Calculated properties

According to MACE-MPA-0 (machine-learned potential), Sr<sub>2</sub>Zr<sub>2</sub>TeSe<sub>5</sub> (Amm2, no. 38) has a lowest Γ-point phonon frequency excluding acoustic modes (imaginary reported as negative) of -32.75 1/cm. According to PET-MAD-S 1.6 (machine-learned potential), tungsten triselenide (WSe<sub>3</sub>) (P6/mmm, no. 191) has a compression modulus of 71 GPa. At the MACE-MPA-0+D3(BJ) (machine-learned potential) level, Sn4Se5S3 (Cm) shows a lowest Γ-point phonon frequency excluding acoustic modes (imaginary reported as negative) of 54.39 1/cm. According to MACE-MPA-0 (machine-learned potential), ScInN<sub>2</sub> (R-3m, no. 166) (+2% biaxial strain in (0001), no Poisson relaxation) (remark: without LO-TO splitting) has a highest-frequency Γ mode without LO–TO splitting of 465 1/cm. According to optB86b-vdW, Cd<sub>2</sub>ZnCl<sub>6</sub> (C2/m, no. 12) (-0.8% (010) biaxial strain) (remark: doubtful) has a hole conductivity effective mass (directional harmonic mean) of 2.314 m₀. According to LDA, B2 AuCd (-0.5% (110) biaxial strain) has an atomic volume of 17.6 Å^3/atom. Experiment gives unstrained AuCd (Pm-3m) a volume of 18.30 Å³/atom (diffraction). At the GGA-PBEsol level, Sr<sub>2</sub>ScBiO<sub>6</sub> (P4/mmm, no. 123) shows a mass per unit volume of 6.210 g cm⁻³, an average nearest-neighbor distance of 2.187 Å, a unit cell dimension a of 4.132 Å, a c-axis lattice parameter of 8.227 Å and an average distance from the Bi site to its 6 nearest neighbors of 2.054 Å. At the r²SCAN level, VMoN2 (P-6m2) (-1% biaxial strain in the (0001) plane) shows an atomic volume of 9.1 Å^3/atom. At the LDA level, Tl<sub>3</sub>SbTe<sub>3</sub> (R3m, no. 160) shows a hole conductivity effective mass (directional harmonic mean) of 0.812 m₀. At the SevenNet-0 (machine-learned potential) level, Hf<sub>2</sub>P (P-62m, no. 189) (remark: without LO-TO splitting) shows a highest-frequency Γ mode without LO–TO splitting of 378 1/cm. At the MACE-MPA-0 (machine-learned potential) level, wurtzite mercury telluride (P6<sub>3</sub>mc, no. 186) shows an elastic tensor component C<sub>44</sub> of 11.32 GPa, a Poisson's ratio (Voigt–Reuss–Hill average) of 0.333, an isotropic aggregate V<sub>P</sub> of 2.678 km s⁻¹, a polycrystalline transverse sound velocity of 1.340 km s⁻¹ and an elastic-constant Debye temperature T<sub>D</sub> of 134.2 K. When HgTe (F-43m) is measured, the Poisson's ratio is 0.344 (isotropic average of measured elastic constants), the longitudinal speed of sound is 2.76 km/s (298 K) and the Debye temperature is 141 K (from elastic constants, from ultrasonic elastic constants). At the PET-OMat-S (machine-learned potential) level, Hf<sub>2</sub>Zr<sub>4</sub>CB<sub>5</sub> (P3m1, no. 156) (uniaxial strain ∥ [0001]: -2%) shows an atomic volume of 14.2 Å^3/atom. At the GGA-PBEsol level, Mn<sub>2</sub>NiO<sub>3</sub> (P-3m1, no. 164) (uniaxial strain ∥ [0001]: -1.6%) shows a density of states N(E) averaged over approximately E<sub>F</sub> ± 0.2 eV of 1.078 states/eV per atom, a spin polarization ratio near the Fermi energy of -32.21 %, a maximum local spin moment of 4.027 μ_B, an E(ε) − E(0) of 6.188 meV atom⁻¹ and a tension-positive uniaxial stress of -2.256 GPa. At the PET-OMAD-S (machine-learned potential) level, InAlSb<sub>2</sub> (R3m, no. 160) (in the GaAlSb<sub>2</sub> lattice) shows a compression modulus of 68 GPa. According to PBE+D3(BJ), 3R-molybdenum diselenide (R3m, no. 160) has an atomic volume of 19.7 Å^3/atom. At the GGA-PBE level, rutile iron(II) fluoride (uniaxial strain ∥ [100]: -1%) shows a c-axis lattice parameter of 3.356 Å, a mass per unit volume of 4.176 g cm⁻³, an average nearest-neighbor distance of 1.994 Å, a shortest center-to-vertex distance in the F coordination polyhedron of 1.994 Å, a longest F–X distance (X = first-shell neighbor) of 2.148 Å and a mean transverse strain ε<sub>trans</sub> of 0.410 %. In experiments on unstrained FeF2 (P42/mnm), c = 3.31 Å. In experiments on unstrained FeF2 (rutile, P42/mnm), the density is 4.28 g/cm³. At the PET-OMat-S (machine-learned potential) level, hexagonal chromium monotelluride (-1% (0001) biaxial strain) (remark: not the ground state) shows an atomic volume of 23.0 Å^3/atom. Measurements on unstrained CrTe (P63/mmc) find a volume of 21.31 Å³/atom (diffraction). At the PET-MAD-S 1.6 (machine-learned potential) level, SrMg<sub>2</sub>Pb (P4/mmm, no. 123) shows an atomic volume of 30.3 Å^3/atom. According to rSCAN, face-centered cubic platinum (at 15 GPa) has a density of states N(E) averaged over approximately E<sub>F</sub> ± 0.2 eV of 1.648 states/eV per atom and a mean carrier speed at the Fermi energy of 4.492 10⁵ m/s. At the GGA-PBEsol level, a freestanding sheet of Hf<sub>2</sub>S<sub>3</sub>Se shows a heat of formation of -1.52 eV atom⁻¹. At the GGA-PBE level, A15 Mo<sub>3</sub>Ir (+2.4% biaxial strain in (001), no Poisson relaxation) shows a density of states N(E) averaged over approximately E<sub>F</sub> ± 0.2 eV of 1.262 states/eV per atom. At the GGA-PBE level, AgIn<sub>2</sub> (I4/mmm, no. 139) shows a density of states N(E) averaged over approximately E<sub>F</sub> ± 0.2 eV of 0.448 states/eV per atom and a mean carrier speed at the Fermi energy of 10.72 10⁵ m/s. According to AM05, CaSrSn2Se6 (Imm2) has a density of states N(E) averaged over approximately E<sub>F</sub> ± 0.2 eV of 0.172 states/eV per atom. At the PBE+U level, Mg<sub>4</sub>MnO<sub>6</sub> (R-3c, no. 167) shows a maximum local spin moment of 3.020 μ_B.